Crystal	Symmetry	System	experimental value	Method	Remark	Result
rhombohedral NaBiTi₂O₆	R3, no. 146	-	Bi0.5Na0.5TiO3 (rhombohedral perovskite, R3c): band gap 3.07 eV (powder, UV-vis absorption)	HSE03+SOC	-	calculated band gap 3.74 eV
zinc-blende InP	F-43m, no. 216	+2% biaxial strain in (110), no Poisson relaxation	unstrained InP (zincblende, F-43m): highest zone-centre phonon 308.2 cm⁻¹ (4.2 K, quoted from earlier work)	Vashishta (force field)	without LO-TO splitting	top optical phonon 293 cm⁻¹
cassiterite (SnO₂)	-	pressurized to 10 GPa	SnO2 (P42/mnm) at ambient pressure: thermal conductivity 30.3 W/(m K) (ceramic, 311 K, 98% SnO2, bulk density 6.62 g/cm3), thermal conductivity 98 W/(m K) (along c, 300 K); SnO2 (rutile, P42/mnm) at ambient pressure: thermal conductivity 55 W/(m K) (in the basal plane)	DFT-PBEsol	doubtful: the cell's symmetry or starting geometry may have kept it from a lower structure	mean lattice thermal conductivity at 300 K 31.77 W/(m K); lattice thermal conductivity across the c axis at 300 K 28.26 W/(m K); lattice thermal conductivity along the c axis at 300 K 38.80 W/(m K); mean lattice thermal conductivity at 300 K with a single isotope of each element 33.09 W/(m K)
KCd2InSe4	I-42m	+2% biaxial strain in the (001) plane	-	hybrid DFT (HSE06)	doubtful: it relaxed to a cell whose proportions differ from the given one's by over 8%; without LO-TO splitting	top optical phonon 213 cm⁻¹
orthorhombic W₂Ag	Fmmm, no. 69	-	-	EAM (force field)	-	bulk modulus 203 GPa
hexagonal LaZnAl	P-6m2, no. 187	-	-	DFT (r2SCAN)	-	density of states within about 0.2 eV of the Fermi level 0.857 states/eV per atom; mean Fermi velocity 3.465 10⁵ m/s; Drude plasma energy (mean over directions) 3.701 eV; Drude plasma energy (in the basal plane) 3.460 eV; Drude plasma energy (along c) 4.141 eV; resistivity times mean free path, ρλ (mean over directions) 15.25 10⁻¹⁶ Ω m²
Zr2CuGe	P4/mmm	on the lattice of Ti2CuGe	-	hybrid DFT (HSE06)	doubtful	mean Fermi velocity 4.609 10⁵ m/s
L12 Pt₃Ag	-	(001) biaxial strain, ε = +2.4%	-	DFT-PBEsol	-	density of states within about 0.2 eV of the Fermi level 0.910 states/eV per atom; mean Fermi velocity 4.206 10⁵ m/s; mean in-plane stress, positive in tension 3.937 GPa
spinel CdAl2O4	Fd-3m	+1.5% shear strain between [110] and [001]	-	DFT (r2SCAN)	-	lowest optical phonon at the zone centre (negative if imaginary) 140.7 cm⁻¹; mean electronic relative permittivity 3.442; long-wavelength refractive index (mean over directions) 1.855
hexagonal HfTiB₄	P6/mmm, no. 191	superlattice, 1/1 stacking	-	PBEsol+DMFT	-	largest lasting moment of a d shell in the paramagnet 0.000 μB; largest instantaneous moment of a d shell 1.550 μB; mass enhancement of the quasiparticles 1.058
Pd3Cu2Ag	P-3m1	-	-	DFT (LDA)	-	density of states within about 0.4 eV of the Fermi level 0.990 states/eV per atom; highest zone-centre vibration of the computed cell 251.3 cm⁻¹; energy of mixing from PdCu and PdAg in the Pm-3m structure 39.64 meV/atom
tetragonal Y₂ZrN₃	I4/mmm, no. 139	-	-	BEEF-vdW	-	energy of formation -1.71 eV per atom
monoclinic KNaN₂Cl	C2/m, no. 12	-	-	vdW-DF3-opt2	-	density of states within about 0.4 eV of the Fermi level 0.453 states/eV per atom; energy of mixing from K2N2Cl and Na2N2Cl in the C2/m structure 14.30 meV/atom
orthorhombic CdHgTe₂	Pmc2₁, no. 26	-	-	PET-OMat-S (machine-learned potential)	-	energy of formation -0.30 eV per atom
trigonal LaH₂I	P-3m1, no. 164	shear strain of +1.8% between the [11-20] and [0001] directions	-	r2SCAN+D3(BJ)	without LO-TO splitting	top optical phonon 1049 cm⁻¹
monoclinic Lu₄PAsBiSb	P2/m, no. 10	-	-	MACE-MPA-0 (machine-learned potential)	-	energy of formation -1.18 eV per atom